Simulation summary

Compound & Space group & Case & Theory & Remark & Result & measured \\
\hline
Ta3Nb2C5 & C2/m & neutral N interstitial defect, 30-atom cell, from the pure elements & MACE-MPA-0 (machine-learned potential) & - & E_f 2.7 eV & - \\
caesium hexafluorotitanate (Cs2TiF6) & P-3m1 & - & revTPSS & - & computed widest band gap in the vicinity of the Fermi level 5.050 eV; computed electronic gap between occupied and empty levels 5.050 eV & - \\
TiMoC & P3m1 & - & GGA-PBE & - & elastic stiffness coefficient c44 13.69 GPa & - \\
Au2ZnSiO4 & P-3m1 & - & GGA-PBE & - & lattice parameter a 2.836 Å; c-axis lattice parameter 16.60 Å & - \\
WMo3N4 & P-3m1 & Ti substituting for W, 1 in 4 & RPBE & - & mean density of states in a window of roughly ±0.4 eV centred on EF 0.410 states/eV per atom & - \\
HfZrTaS6 & Cm & sheet, 2 layers & GGA-PBEsol & - & computed E_gap 0.0 eV & - \\
TaWMo2 & Cmm2 & - & MACE-MPA-0 (machine-learned potential) & - & heat of formation -0.1 eV/atom & - \\
Y4Sc4Si4O19F & P1 & - & PW91 & - & largest local spin magnetic moment μ_spin 0.310 μB & - \\
D03 Ta3W & - & - & GGA-PBE & - & theoretical density 17.11 g/cm^3; nearest-neighbor distance averaged over all atoms 2.840 Å; lattice parameter a 6.558 Å; average nearest-neighbor distance around Ta (CN = 8) 2.840 Å; average nearest-neighbor distance around W (CN = 8) 2.840 Å & - \\
ScTi3N4 & R-3m & - & GGA-PBEsol & - & elastic stiffness coefficient c33 514.6 GPa; elastic stiffness coefficient c44 212.6 GPa & - \\
VPtNi & Imm2 & (010) surface, 11.0 Å film & PW91 & - & computed E_gap 0.0 eV & - \\
TiSiC2 & P3m1 & neutral vacancy on the C sublattice (site 2 of 6), 36-atom cell & GGA-PBEsol & doubtful: the moment doesn't fit the electron count, so bands are partly filled on this k-mesh & total magnetization of the cell 1.043 μB; largest local spin magnetic moment μ_spin 0.089 μB & - \\
In3GaAlSb5 & R3m & - & PET-OMat-S (machine-learned potential) & - & heat of formation -0.1 eV/atom & - \\
Mo2S3Se & Cm & two-dimensional crystal, 1 layer & HSE06@PBE & - & computed E_gap 2.2 eV & Mo2S3Se (alloy, P63/mmc): optical gap = 1.79 eV (1 layer, photoluminescence) \\
WMo3Se8 & P-6m2 & neutral vacancy on the Mo sublattice (site 1 of 2), 36-atom cell & LDA & doubtful: the moment doesn't fit the electron count, so bands are partly filled on this k-mesh & computed electronic gap between occupied and empty levels 0.000 eV & - \\
In2GaAl2As5 & Cm & (010) surface plane, 4.1 Å film & LDA & doubtful: it includes the strain energy of another functional's geometry & specific surface energy 0.7 J m-2 & - \\
Hf5ZrAlGaN2 & Cm & - & GGA-PBE & - & atomic volume 17 Å^3/atom & - \\
Pt3Au & Pm-3m & - & MACE-MPA-0 (machine-learned potential) & - & heat of formation 0.1 eV/atom & - \\
Mo2AsP & Pmn2_1 & (100) surface plane, 4.9 Å film & GGA-PBEsol & - & specific surface energy 2.0 J m-2 & - \\
CdHgS2 & P3m1 & (11-20) surface plane, 8.4 Å film & HSE06@PBE & - & computed min. direct gap 2.150 eV & - \\
TiPdSi2 & Pmn2_1 & - & PBE+rVV10L & doubtful: it includes the strain energy of another functional's geometry & heat of formation -0.5 eV/atom & - \\
strontium iron arsenide (SrFe2As2) & I4/mmm & (101) surface plane, 7.5 Å film & LDA & - & mean density of states in a window of roughly ±0.2 eV centred on EF 0.911 states/eV per atom; spin polarization near the Fermi level -28.68 %; largest local spin magnetic moment μ_spin 2.032 μB & - \\
cubic cadmium(II) selenide & F-43m & (110) surface plane, 8.6 Å film & PBE0@PBE & - & valence band maximum below the vacuum level 6.6 eV & CdSe (phase not stated): ionisation energy = 6.62 eV (single crystal, (110) face, 1x1 surface) \\
AlBP2 & - & Si substituting for Al in a sheet, 1 in 8 & GGA-PBEsol & - & valence band maximum below the vacuum level 3.9 eV & - \\